When Pd substituting for Nb in D022 NbAl3 (I4/mmm) (1 in 9) is calculated with vdW-DF2, the DOS near E_F (about ±0.4 eV) is 0.216 states/eV per atom. We ran mBEEF on Au4InBiSb2 (I4/mmm, no. 139) and found that its DOS near E_F (about ±0.4 eV) is 0.450 states/eV per atom. As measured, Cd0.5Zn0.5S0.5Se0.5 (wurtzite, P63mc) has a band gap of 2.43 eV (film, 300 K, optical transmission). We ran HISS on CdZnSSe(1 0 0) surface (Pmn2_1, no. 31) (t_film = 8.1 Å) and found that its theoretical bandgap energy is 3.33 eV. When neutral Al(Pt) in RuCo2PtAl4 (R-3m, no. 166) (cell size N_atoms = 32) is calculated with mBEEF, the DOS near E_F (about ±0.4 eV) is 0.369 states/eV per atom. We ran r2SCAN+D3(BJ) on Pd substituting for Cu in CuO (P42/mmc) (1 in 16) (remark: doubtful: a missing or small moment may come from starting with too little spin, or none) and found that its DOS near E_F (about ±0.4 eV) is 0.553 states/eV per atom. When Ti5NbCo6 (Immm, no. 71) is calculated with r2SCAN, the ΔE_f is -0.25 eV/atom. When Ag substituting for Ge (site 3 of 3) in CaGe2O5 (P-1) (1 in 8) is calculated with PBEsol+D3(BJ) (remark: doubtful: it includes the strain energy of another functional's geometry), the substitutional energy is 7.40 eV. We ran PBEsol on a neutral Ni vacancy (site 2 of 2) in Sc5PdNi4 (P4/mmm) (40-atom cell) and found that its DOS near E_F (about ±0.4 eV) is 0.706 states/eV per atom. When neutral In(i) in RuIn2 (P4/mmm, no. 123) (24-atom supercell, In-rich conditions) is calculated with TPSS (remark: doubtful: it includes the strain energy of another functional's geometry), the formation energy is 1.43 eV. When Zr8CuNiGa2 (P422, no. 89) is calculated with PBEsol, the volume per atom is 18.9 A^3/atom. We ran LDA on BiSbIn2O6 (R3, no. 146) (remark: doubtful: it includes the strain energy of another functional's geometry) and found that its ΔE_f is -1.70 eV/atom. We ran HSE06 on BaBF5(1 0 0) surface (Pmn2_1, no. 31) (t_film = 12.4 Å) and found that its electron affinity χ is 1.32 eV.